Computed values

When HfZrCl8 (P2) is calculated with optB88-vdW, the volume is 26.3 Å³/atom.

Measurements on AgInTe2 (I-42d) find a volume of 33.02 Å³/atom (diffraction). When silver indium telluride chalcopyrite is calculated with SevenNet-l3i5+D3(BJ) (machine-learned potential), the volume is 33.4 Å³/atom.

When ordered PtSe1.5Te0.5 (P3m1) is calculated with PBE+D3(BJ), the volume is 20.8 Å³/atom.

We ran SevenNet-l3i5 (machine-learned potential) on Ni3Pd (Pmmn) and found that its volume is 12.1 Å³/atom.